First-principles data

formula & space group & functional & mean atomic volume [Å^3/atom] & experimental value \\
\hline
CaMn$_2$Si$_2$ & I4/mmm & r2SCAN & 17.6 & - \\
Cl$_4$CsMn & P4/mmm & r²SCAN+U+rVV10 & 29.6 & - \\
manganese arsenide (MnAs) & P3m1 & r2SCAN & 18.8 & MnAs (Pnma): volume 16.73 Å³/atom (diffraction) \\
Fe$_6$MnN$_2$Pt & P4/mmm & PBE & 11.3 & - \\
TaW & Pm$\bar{3}$m & PBEsol & 16.5 & - \\
KMnTe$_2$ & I$\bar{4}$m2 & r2SCAN & 33.6 & - \\
iron(III) fluoride (FeF$_3$) & P6/mmm & r²SCAN+U & 15.6 & FeF3 (R-3c): volume 12.98 Å³/atom (diffraction) \\
Sr(OH)2 & Pnma & r2SCAN & 11.6 & - \\
BaGeMgO$_4$ & I$\bar{4}$ & r2SCAN & 16.3 & - \\
orthorhombic O$_3$SrTc & - & r2SCAN & 12.4 & - \\
Cl$_5$Cs$_2$Mn & P4/mmm & r²SCAN+U+rVV10 & 32.3 & - \\
BaFe$_2$LaO$_5$ & P4/mmm & r2SCAN & 13.4 & - \\
BBaLaMgO$_5$ & P4bm & r2SCAN & 13.1 & - \\
GaMn$_2$NaO$_4$ & I$\bar{4}$ & r2SCAN & 12.9 & - \\
Co2TiGe & Fm-3m & r2SCAN & 12.2 & - \\
AsLaMnO & R$\bar{3}$m & r²SCAN+rVV10 & 19.6 & - \\
sodium ferrite (NaFeO$_2$) & I$\bar{4}$2d & r2SCAN & 13.3 & NaFeO2 (Pna21): volume 13.60 Å³/atom (diffraction) \\
AlMn$_2$V & Fm$\bar{3}$m & r2SCAN & 13.9 & - \\
GaMn$_3$Ni$_4$ & P4/mmm & r2SCAN & 12.3 & - \\
AsCaRb & P4/nmm & r2SCAN & 35.0 & - \\
Be$_4$Co$_3$S$_7$ & R3m & r2SCAN & 15.9 & - \\